How well do first-principles methods describe K2Pt(NO2)4Cl2 (P21/c)?

Volume
- calculated, r2SCAN: 16.84 Å³/atom
- measured: 17.03 Å³/atom (diffraction)